MgSc2S4 (magnesium scandium sulfide) (space group Cmc21, #36)
functional: DFT-r2SCAN
computed band gap: 1.2 eV
measured: MgSc2S4 (Fd-3m): band gap 3.0 eV (powder, 300 K, optical)